Calculated properties

When NaBa3TaO6 [R-3c] is calculated with an estimate of Ce³⁺'s light (r²SCAN+U ΔSCF and a learned potential's force constants, scaled to measurement), the estimated E_em (Ce³⁺, 5d→4f) is 2.72 eV.

When Sr2PO3N [Pnma] is calculated with an estimate of Ce³⁺'s light (r²SCAN+U ΔSCF and a learned potential's force constants, scaled to measurement), the estimated E_em (Ce³⁺, 5d→4f) is 3.20 eV.

When LuYO2(O2) [Cm] is calculated with an estimate of Ce³⁺'s light (r²SCAN+U ΔSCF and a learned potential's force constants, scaled to measurement), the estimated E_em (Ce³⁺, 5d→4f) is 2.46 eV.

We ran an estimate of Ce³⁺'s light (r²SCAN+U ΔSCF and a learned potential's force constants, scaled to measurement) on Sr4As2O [I4/mmm] and found that its estimated E_em (Ce³⁺, 5d→4f) is 1.91 eV.